First-principles data

In the lab, KH3F4 (R-3c) shows a formation enthalpy of -1577 kJ/mol (298.15 K, National Bureau of Standards evaluated thermochemical data).
Task: estimate the PBE result for KH3F4 (space group R-3c).
Answer: ΔE_f -1.98 eV per atom